LDA gives Li₂ZnBr₄ [P-42m] a static dielectric constant of 5.2.
r2SCAN predicts that Zn₃BiI₃ [Pm] (on the lattice of Zn3SbI3) (remark: without LO-TO splitting) has a highest zone-center phonon frequency of 221 cm⁻¹.
HISS predicts that InSbSe₃ [Cmc2₁] has a theoretical smallest direct gap of 1.535 eV. In experiments on InSbSe3 (Pnma), the band gap is 0.92 eV (optical measurement).
HSE06 gives Sc₂B₂O₄SeS [Cm] a theoretical smallest direct gap of 3.120 eV.
MACE-MPA-0+D3(BJ) (machine-learned potential) predicts that Sr₂Ga₂Si₂PN₅ [P1] has a formation energy of -0.87 eV per atom.
HSE06@PBE gives SrCAs2 [R-3m] a theoretical band gap of 1.36 eV.
r2SCAN+D3(BJ) gives CuNCO [P21/m] a mean electron effective mass of 1.47 electron masses.
PBEsol gives LaSi₂TaO₈ [I-4] a volume of 10.5 Å³ per atom.
PET-OMAD-S (machine-learned potential) predicts that ordered Ca₂Mg₀.₅Cd₀.₅Pd₂ [C2/m] has a transverse speed of sound in a polycrystal of 2.183 km/s and an elastic Debye temperature of 259.4 K.
r2SCAN gives Pt2Pd3 [I4/mmm] (remark: without LO-TO splitting) a highest zone-center phonon frequency of 203 cm⁻¹.
r2SCAN gives InGa3PAs3 [R3m] (+1% uniaxial strain along [1-100]) a volume of 23.6 Å³ per atom.
PBEsol predicts that Na₂Li₂SrP₂ [R-3m] has a theoretical band gap of 1.05 eV.
HSE06 gives ZnTl₂Se₄ [I-4] a theoretical smallest direct gap of 1.034 eV.
HSE06 gives CsKH2S2 [Pm] (+2% biaxial strain in the (100) plane) a theoretical band gap of 3.99 eV.
MACE-MPA-0 (machine-learned potential) gives Zr₂Ga [I4/mcm] (remark: without LO-TO splitting) a highest zone-center phonon frequency of 161 cm⁻¹.
GFN1-xTB (tight binding) predicts that ordered AlP₀.₈As₀.₂ [I-4m2] (remark: without LO-TO splitting) has a highest zone-center phonon frequency of 424 cm⁻¹.
HSE06 predicts that Fr₂MoAgBr₆ [Fm-3m] (remark: without LO-TO splitting) has a highest zone-center phonon frequency of 206 cm⁻¹.
r2SCAN gives Ru₃CuAl₄ [P4/mmm] a resistivity at 300 K of 10.2 μΩ cm.
PBEsol predicts that KLa₂NbO₆ [C2/m] (+1.5% biaxial strain in the (010) plane) has a lowest optical phonon at the zone centre (negative if imaginary) of 88.75 cm⁻¹.
LDA predicts that Al₂SiTe [I-42d] has a formation energy of -0.11 eV per atom.
PBEsol gives Mg₂ZrCu [I4/mmm] an elastic constant C33 of 98.07 GPa, an elastic constant C44 of 56.77 GPa, a Poisson's ratio (Hill average) of 0.256, a longitudinal speed of sound in a polycrystal of 5.337 km/s, a transverse speed of sound in a polycrystal of 3.057 km/s and an elastic Debye temperature of 380.5 K.
r2SCAN gives Sr₂AlVO₆ [Fm-3m] a formation energy of -3.12 eV per atom.
SevenNet-l3i5+D3(BJ) (machine-learned potential) gives Tl2Ga2S3Se [R3m] a formation energy of -0.38 eV per atom.
r2SCAN predicts that cubic AlN [F-43m] (at 16 GPa) has a theoretical band gap of 3.98 eV. Experimentally, AlN (zincblende, F-43m) at ambient pressure has a band gap of 5.34 eV.